Computed values

Compound & Space group & System & Theory & Remark & Cell volume per atom [Å³ per atom] & experiment \\
\hline
PbIn$_2$Br$_2$I$_2$ & C2/m, no. 12 & +1.6% (100) biaxial strain & PBEsol & - & 37.4 & - \\
Y3TiB8 & P6/mmm & - & PBEsol & - & 11.0 & - \\
Au$_2$LaSrP$_2$ & P$\bar{3}$m1, no. 164 & - & r2SCAN+rVV10+SOC & - & 22.4 & - \\
Cu$_4$TiAgPt$_4$ & Pmmm, no. 47 & at 20 GPa & HSE06 & - & 12.9 & - \\
Cd$_2$Mg$_3$Se$_5$ & R$\bar{3}$m, no. 166 & - & PBEsol & - & 21.1 & - \\
AuAgY$_2$Te & P$\bar{6}$m2, no. 187 & at 3 GPa & MACE-MPA-0 (machine-learned potential) & - & 25.7 & - \\
Sb$_2$B$_3$P$_4$As & R3m, no. 160 & - & HSE06 & - & 18.3 & - \\
SnGeO$_4$ & P$\bar{4}$2$_1$m, no. 113 & - & PET-OMAD-S (machine-learned potential) & - & 10.8 & - \\
AlSCl & P21/m & - & LDA & - & 21.8 & - \\
AuPdSrGe$_2$ & F222, no. 22 & - & PET-OMat-S (machine-learned potential) & - & 21.2 & - \\
GaInLi$_2$O$_4$ & I$\bar{4}$, no. 82 & at 3 GPa & LDA & - & 11.2 & - \\
NbTa$_5$Si$_2$ & P$\bar{4}$m2, no. 115 & - & PBEsol & - & 16.3 & - \\
Sc$_4$OSe$_3$ & Cmmm, no. 65 & - & r2SCAN & - & 18.1 & - \\
Co$_2$RuV & P4/mmm, no. 123 & - & LDA & - & 11.1 & - \\
Cu$_4$AlTa & F$\bar{4}$3m, no. 216 & - & r2SCAN+rVV10 & - & 12.9 & - \\
Ba2P & Pnnm & - & HSE12s & - & 46.2 & - \\
Y2Rh2In & Immm & - & PBEsol & - & 20.7 & - \\
Ir$_3$Co$_2$Ti$_3$ & P$\bar{6}$2m, no. 189 & - & HISS & - & 13.4 & - \\
GeSiO$_4$ & Cmmm, no. 65 & -1% (001) biaxial strain & rigid-ion Morse (force field) & - & 8.8 & - \\
Zr$_2$HfTi & Cmmm, no. 65 & - & r2SCAN & - & 21.7 & - \\
dry ice (CO$_2$) & - & at 6 GPa & rVV10 & - & 11.0 & CO2 (Pa-3) at ambient pressure: volume 14.82 Å³/atom (150 K, diffraction) \\
Al$_3$InTeSe$_3$ & Cm, no. 8 & - & rVV10 & - & 28.5 & - \\
Sn$_3$AgLa$_2$ & Cm, no. 8 & - & HSE06 & - & 27.4 & - \\
HfNI & P4/nmm, no. 129 & - & r2SCAN+D3(BJ) & - & 21.8 & - \\
SnY & Cmcm, no. 63 & - & HSE06 & - & 27.4 & - \\
PdRhTi$_4$ & P4/mmm, no. 123 & - & PET-OMat-S (machine-learned potential) & - & 15.8 & - \\
Al$_3$In$_2$As$_3$P$_2$ & Imm2, no. 44 & at 2 GPa & PBEsol & - & 23.2 & - \\
low cristobalite (SiO$_2$) & - & +1% (001) biaxial strain & r2SCAN & - & 14.7 & unstrained SiO2 (P41212): volume 14.35 Å³/atom (diffraction) \\
Ge$_2$Zn$_3$O$_5$ & Cm, no. 8 & - & PBEsol & doubtful: two programs disagree under PBEsol & 13.2 & - \\
B$_3$GaN$_4$ & P3m1, no. 156 & - & PBEsol & - & 7.1 & - \\
Co$_8$Pd & I4/mmm, no. 139 & - & HSE06 & doubtful: the cell isn't fully relaxed & 12.4 & - \\
AuPdSrSi$_2$ & I$\bar{4}$m2, no. 119 & under uniaxial strain of +1.2% in the [110] direction & MACE-MPA-0 (machine-learned potential) & - & 19.5 & - \\